DFT results

formula & symmetry & system & functional & volume [Å³ per atom] & experiment \\
\hline
monoclinic Rb2SrCd2S4 & C2/m, No. 12 & - & SG4 & 28.1 & - \\
Rh2PdZn3 & P4/mmm & +0.5% biaxial strain in the (100) plane & HSE06 & 13.7 & - \\
monoclinic CsRbTlInO4 & P2/m, No. 10 & - & SevenNet-0 (machine-learned potential) & 17.6 & - \\
cubic ordered Mg0.5Zn0.5KF3 & Fm-3m, No. 225 & - & SevenNet-l3i5 (machine-learned potential) & 13.7 & - \\
scheelite-type CaMoO4 & I41/a & +2% uniaxial strain along [001] & LDA & 12.5 & unstrained CaMoO4 (I41/a): volume 12.98 Å³/atom (diffraction) \\
hexagonal ordered Zr0.5Ti0.5As & P-6m2, No. 187 & - & r2SCAN & 18.9 & - \\
MnPd2Ga & Fm-3m & - & OFR2 & 14.2 & - \\
hexagonal Ti4ZnC2P & P-6m2, No. 187 & - & HSE06 & 13.1 & - \\